DFT results

Ru3Pt [Pm-3m, cubic]; r2SCAN; volume 14.0 A^3/atom
NbSi2C3 [I-4m2, tetragonal], uniaxial strain ε = -2% along [001]; PBEsol; calculated E_gap 0.00 eV
Al2PAs [Cm], at 1.5 GPa; PBE0; calculated minimum direct energy gap 3.112 eV
ordered Ba0.5Sr0.5TiO3 [Amm2, orthorhombic]; r2SCAN; volume 12.6 A^3/atom
VMoGeSi3 [Amm2, orthorhombic], 3 GPa; PBEsol; density of states N(E) averaged over approximately EF ± 0.2 eV 0.362 states/eV per atom
TaAs [I41md]; PBEsol; density 12.42 g/cm3; nearest-neighbor distance averaged over all atoms 2.598 Å; unit cell dimension a 3.434 Å; unit-cell edge length c 11.60 Å; average distance from the Ta site to its 6 nearest neighbors 2.604 Å [lab value: a = 3.438, c = 11.648 Å (tetragonal I4_1md, 300 K, synchrotron powder XRD)]
TiW2NbC4 [Pmm2], at 5 GPa; r2SCAN; calculated E_gap 0.00 eV
α-quartz silicon(IV) oxide; PBE+D3(BJ) (remark: doubtful: it includes the strain energy of another functional's geometry); total-energy difference E − E_P6322 -21.81 meV atom⁻¹
ZnGeCSe [I212121, orthorhombic], biaxially strained by +4.5% in the (100) plane; PBEsol (remark: doubtful: the gap is so narrow that the bands may be inverted); hole effective mass (harmonic mean over directions) 0.157 m_0
Fe2Co3Ni2 [I4mm, tetragonal], uniaxial strain ε = +1.2% along [110]; PBE; volume 11.2 A^3/atom
Sr3Co2O5Cl2 [I4/mmm, tetragonal], biaxially strained by +2% in the (001) plane; PBEsol (remark: doubtful); maximum spin magnetic moment on a single atom 1.609 Bohr magnetons; E(ε) − E(0) 5.072 meV atom⁻¹
MgCd2Zn3Se6 [P31m, trigonal], +2.4% strain along the [1-100] axis, no transverse cell relaxation; PBE+U; hole effective mass (harmonic mean over directions) 0.355 m_0
elemental sodium (Na) [P63/mmc, hexagonal]; r2SCAN; volume 37.2 A^3/atom [lab value: volume = 37.81 Å³/atom (5 K, diffraction)]
Sr2NiMoSe6 [Fm-3m, cubic]; PBEsol; density 5.770 g/cm3; nearest-neighbor distance averaged over all atoms 2.600 Å; unit cell dimension a 9.744 Å; average distance from the Se site to its 2 nearest neighbors 2.436 Å
BiTe [P-3m1], +3% shear strain between [0001] and [1-100]; GFN1-xTB (tight binding); E(ε) − E(0) 5.556 meV atom⁻¹; shear stress 1.866 GPa
gallium mononitride (GaN) [P63/mmc, hexagonal], at the lattice parameters of AlN; B3LYP; calculated minimum direct energy gap 3.960 eV [lab value: unstrained GaN (hexagonal, P63mc): band gap = 3.4 eV]
Zr3Si3N8 [P-6, hexagonal]; PBE; unit cell dimension a 8.399 Å; unit-cell edge length c 3.173 Å; density 4.026 g/cm3; nearest-neighbor distance averaged over all atoms 1.845 Å
Ag2CoF4 [Pbam, orthorhombic]; PBE+U; formation energy -1.70 eV/atom
FeBrCl, nanosheet; PBEsol; nearest-neighbor distance averaged over all atoms 2.473 Å; thickness t measured between outermost atomic centres 3.114 Å; unit cell dimension a 3.534 Å; b-axis lattice constant 6.093 Å; average distance from the Fe site to its 4 nearest neighbors 2.466 Å
ordered Hf0.5Zr0.5MoO4 [C222, orthorhombic]; HSE06; maximum spin magnetic moment on a single atom 1.153 Bohr magnetons
10H-ZnS [P63mc], -0.8% biaxial strain in the (0001) plane; PBE; hole effective mass (harmonic mean over directions) 0.420 m_0; E(ε) − E(0) 1.397 meV atom⁻¹; ⟨σ∥⟩ (tension positive) -1.130 GPa [lab value: unstrained ZnS (phase not stated): hole mass = 0.57 m_e (average weighted mass)]
rock-salt SnTe [Fm-3m]; r2SCAN; volume 32.3 A^3/atom [lab value: volume = 31.45 Å³/atom (diffraction)]
GaAl2Sb3 [I-4m2, tetragonal]; PBEsol (remark: without LO-TO splitting); highest optical phonon frequency at Γ 334 cm-1
ordered Mg0.5Cd0.5SnO2 [Pm, monoclinic], 4 GPa; PBE+D3(BJ); unit cell dimension a 4.947 Å; b-axis lattice constant 3.410 Å; unit-cell edge length c 7.417 Å; density 5.902 g/cm3; nearest-neighbor distance averaged over all atoms 2.067 Å; smallest first-neighbour distance of cadmium 2.187 Å
MgAl [R-3m], +1.5% uniaxial strain along [1-100], other dimensions held; PET-OMat-S (machine-learned potential); E(ε) − E(0) 1.124 meV atom⁻¹; tension-positive uniaxial stress 1.275 GPa
wurtzite cadmium(II) telluride [P63mc, hexagonal]; r2SCAN+rVV10 (remark: doubtful: it includes the strain energy of another functional's geometry); ΔE relative to the B1 phase -123.8 meV atom⁻¹
2H-carborundum, initially wurtzite; PET-OMat-S (machine-learned potential); formation energy -0.26 eV/atom [lab value: SiC (3C, F-43m): formation enthalpy = -64 kJ/mol]
Ga2S3 [R-3c]; PET-OMat-S (machine-learned potential); elastic stiffness constant C44 11.54 GPa
zinc monoxide (ZnO) [P63/mmc, hexagonal]; HSE06@PBE; calculated E_gap 2.36 eV [lab value: ZnO (P63mc): band gap = 3.3 eV (298 K)]
AlBNP [Pmm2]; rev-vdW-DF2; calculated E_gap 0.00 eV
K6ZnTe4 [P63mc]; LDA; hole effective mass (harmonic mean over directions) 0.688 m_0
CoAl5 [P4/mmm, tetragonal]; LDA; density of states N(E) averaged over approximately EF ± 0.2 eV 0.446 states/eV per atom